[SevenNet-l3i5 (machine-learned potential)] TaIr (#123): elastic constant C44 = 84.30 GPa, Poisson's ratio (Hill average) = 0.399, longitudinal speed of sound in a polycrystal = 4.389 km/s, transverse speed of sound in a polycrystal = 1.799 km/s, elastic Debye temperature = 239.8 K
[HSE12] Ta₃ZrW₂ (#123), cell parameters taken from Ta₃NbW₂: theoretical band gap = 0.00 eV
[BEEF-vdW] HfSn₄Se₉Te (#156), cell parameters taken from HfPt₄Se₉Te: density of states within about 0.4 eV of the Fermi level = 0.121 states/eV per atom
[r2SCAN+SOC] Zr2PdAu3Al2 (P3m1): volume = 18.0 Å³ per atom
[PET-MAD-S 1.6+D3(BJ) (machine-learned potential)] ordered BaTe₀.₂₅Se₀.₇₅ (#166): elastic constant C44 = 30.77 GPa, Poisson's ratio (Hill average) = 0.251, longitudinal speed of sound in a polycrystal = 3.699 km/s, transverse speed of sound in a polycrystal = 2.134 km/s, elastic Debye temperature = 210.7 K
[GGA-PBEsol] AgLi₂PS₄ (#121): hole mass (harmonic mean over directions) = 1.058 m_e, shear modulus (Hill average) = 14.33 GPa, Young's modulus (Hill average) = 38.69 GPa, elastic constant C11 = 62.50 GPa, elastic constant C12 = 42.42 GPa
[HSEsol] CrWSi4 (F222): highest zone-centre vibration of the computed cell = 498.4 cm⁻¹
[PET-OMat-S (machine-learned potential)] TiIr₄Al₃ (#139) (remark: without LO-TO splitting): top optical phonon = 411 cm⁻¹
[GGA-PBEsol] baddeleyite-type hafnium oxide, at p = 2 GPa: bulk modulus = 197 GPa [measured: HfO2 (P21/c): bulk modulus 195 GPa (X-ray diffraction under pressure)]
[r²SCAN] Mg₄Sc₄CoNi (#65): energy of formation = -0.22 eV per atom
[PET-OMAD-S+D3(BJ) (machine-learned potential)] RbLuTe₂ (#166): bulk modulus = 33 GPa
[SG4] Ca3AlN3 (P4/mmm): lowest optical phonon at the zone centre (negative if imaginary) = 118.1 cm⁻¹